Calculated properties

compound	space group	case	method	remark	calculated bandgap [eV]	measured
sulvanite Cu3VS4	P-43m	on the r2SCAN structure	PBEsol with its own U and V	-	1.36	band gap 1.3 eV (infrared absorption edge)
TlBiTe2	R-3m	on the r2SCAN+rVV10 structure	r²SCAN0	-	1.33	-
orthorhombic I	-	lattice parameters and atomic positions from r2SCAN+rVV10	an optimally tuned hybrid with spin-orbit coupling	-	1.74	band gap 1.3 eV
TiOBr	Pmmn	on the r2SCAN+U+rVV10 structure	G₀W₀@HSE06 with spin-orbit coupling	-	2.83	band gap 1.65 eV
Cs2Ba3(P2O7)2	P2_12_12_1	-	DFT (LDA)	-	5.01	-
CaAlSiN3	Cc	-	OFR2	-	3.51	CaAlSiN3 (alloy, Cmc21): band gap 5.0 eV
K2Cd(CN)4	Fd-3m	-	DFT-r2SCAN	-	6.50	-
ZnBr2	I4_1/acd	-	DFT-HSE06	it relaxed far from the starting structure	4.82	-
CsOH	Cmc2_1	-	HSE06+D3	-	5.54	-
Sr(N3)2	Fddd	-	DFT-PBEsol	-	3.63	-
K2Zn(CN)4	Fd-3m	-	DFT-PBEsol	-	6.01	-
cotunnite-type PbBr2	Pnma	on the r2SCAN+rVV10 structure	LC-ωPBE	-	8.75	band gap 4.23 eV (from exciton spectrum)